Computed values

## CdGa2O4 in P-42m, -1.2% biaxial strain in the (001) plane
PBEsol+D3 results
calculated direct band gap: 1.368 eV
measured: unstrained CdGa2O4 (Fd-3m): band gap 3.5 eV (powder, diffuse reflectance)

## YHfNO₂ in I2₁2₁2₁, no. 24
hybrid DFT (HSE06) results
calculated direct band gap: 4.249 eV

## LiIBr₂ in P6₃/mmc, no. 194, -1% uniaxial strain along [1-100]
revPBE0 results
calculated direct band gap: 2.503 eV

## ordered Mg₀.₇₅Cd₀.₂₅Se in R-3m, no. 166, on the lattice of Mg3ZnSe4
GW (G0W0 from r2SCAN) results
calculated direct band gap: 2.732 eV

## BeMg3Se4 in I-42m
GW (G0W0 from r2SCAN) results
calculated direct band gap: 4.418 eV

## ordered Mg₀.₅Cd₀.₂₅Zn₀.₂₅S in R3m, no. 160
hybrid DFT (HSE06) results
calculated direct band gap: 3.039 eV

## Al₇P₂As₃Sb₂ in R3m, no. 160, +3% biaxial strain in the (10-10) plane
TASK results
calculated direct band gap: 1.444 eV

## BaSrBi2O2S3 in Cm
DFT (LDA) results
calculated direct band gap: 1.511 eV